First-principles data

| crystal | space group | system | method | result | expt. |
|---|---|---|---|---|---|
| dolomite CaMgC2O6 | R-3, No. 148 | - | MACE-MPA-0 (machine-learned potential) | V/N 11.0 Å³ per atom | volume = 10.71 Å³/atom (diffraction) |
| YSc2N3 (10-10) surface | P-3m1, No. 164 | 8.5-Å-thick slab | LDA | density of states N(E) averaged over approximately E_F ± 0.2 eV 0.328 states/eV per atom | - |